Simulation summary

When MgTi2Au3 (P4/mmm) is calculated with PBEsol+SOC, the electronic DOS in a window of about ±0.2 eV centered on the Fermi energy is 0.892 states/eV per atom, the largest single-site spin moment (m_max) is 0.559 Bohr magnetons and the largest absolute orbital contribution to an atom's magnetic moment is 0.011 Bohr magnetons. We ran r2SCAN+D3(BJ)-ATM+SOC on orthorhombic BaSrZnGe (Amm2) and found that its electronic DOS in a window of about ±0.2 eV centered on the Fermi energy is 0.569 states/eV per atom and its average electron speed at the Fermi level is 2.126 10⁵ m/s. We ran BLYP on hexagonal Ta6BSi2 (P-62m) and found that its electronic DOS in a window of about ±0.2 eV centered on the Fermi energy is 1.004 states/eV per atom. When tetragonal CaHfSb (P4/nmm) is calculated with rMS-RPBEl, the electronic DOS in a window of about ±0.2 eV centered on the Fermi energy is 0.346 states/eV per atom. We ran r2SCAN+SOC on monoclinic BaZnCd (C2/m) and found that its electronic DOS in a window of about ±0.2 eV centered on the Fermi energy is 0.578 states/eV per atom. When cubic V3Te (Pm-3n) is calculated with MS-PBEl, the electronic DOS in a window of about ±0.2 eV centered on the Fermi energy is 0.635 states/eV per atom. We ran HSEsol+SOC on tetragonal TiZn3 (P4/mmm) and found that its electronic DOS in a window of about ±0.2 eV centered on the Fermi energy is 0.369 states/eV per atom. We ran WC on trigonal InGeAlTe3 (P3m1) and found that its electronic DOS in a window of about ±0.2 eV centered on the Fermi energy is 0.237 states/eV per atom. When Pt4AuCu (P4/mmm) is calculated with r²SCAN, the electronic DOS in a window of about ±0.2 eV centered on the Fermi energy is 1.159 states/eV per atom, the direction-averaged ωp is 6.214 eV, the in-plane Drude plasma frequency is 6.671 eV, the intraband plasma frequency ωp (E ∥ c) is 5.179 eV, the ρ × λ (directional average) is 6.560 10⁻¹⁶ Ω m² and the ρ0λ within the basal plane is 5.905 10⁻¹⁶ Ω m². We ran r²SCAN on alpha-titanium (ε_biax = +1.5% in the (10-10) plane, all other strains zero) and found that its electronic DOS in a window of about ±0.2 eV centered on the Fermi energy is 0.975 states/eV per atom, its average electron speed at the Fermi level is 3.000 10⁵ m/s, its direction-averaged ωp is 3.776 eV, its ρ × λ (directional average) is 12.36 10⁻¹⁶ Ω m², its E_strained − E_unstrained is 6.524 meV per atom and its direction-averaged in-plane stress σip (positive for tension) is 3.835 GPa. Experiment gives unstrained Ti (P63/mmc) a plasma energy of 2.52 eV (Drude fit by eye to infrared optical constants). When Ga2Al2N3As (P3m1) (at 5 GPa) is calculated with r2SCAN-L, the electronic DOS in a window of about ±0.2 eV centered on the Fermi energy is 0.129 states/eV per atom. We ran GGA-PBEsol on rhombohedral silver indium selenide (AgInSe2) (R-3m) (biaxially strained by -1.5% in the (11-20) plane) and found that its electronic DOS in a window of about ±0.2 eV centered on the Fermi energy is 0.359 states/eV per atom, its average electron speed at the Fermi level is 4.803 10⁵ m/s, its E_strained − E_unstrained is 3.222 meV per atom and its direction-averaged in-plane stress σip (positive for tension) is -1.688 GPa. When Ir2RhPt (Pmm2) is calculated with r2SCAN+SOC, the electronic DOS in a window of about ±0.2 eV centered on the Fermi energy is 1.042 states/eV per atom and the average electron speed at the Fermi level is 4.297 10⁵ m/s. When monoclinic Ag2In2Se3S (Pm) (+1% uniaxial strain parallel to [010]) is calculated with OFR2, the electronic DOS in a window of about ±0.2 eV centered on the Fermi energy is 0.049 states/eV per atom, the E_strained − E_unstrained is 0.737 meV per atom and the axial stress under uniaxial loading (tensile positive) is 0.390 GPa. When cubic HfMnPdRh (F-43m) is calculated with GGA-PBEsol, the electronic DOS in a window of about ±0.2 eV centered on the Fermi energy is 0.788 states/eV per atom, the average electron speed at the Fermi level is 3.989 10⁵ m/s, the spin polarization near EF is -13.38 % and the largest single-site spin moment (m_max) is 3.840 Bohr magnetons. When tetragonal La4PdAg3 (P4/mmm) is calculated with AM05, the electronic DOS in a window of about ±0.2 eV centered on the Fermi energy is 1.105 states/eV per atom.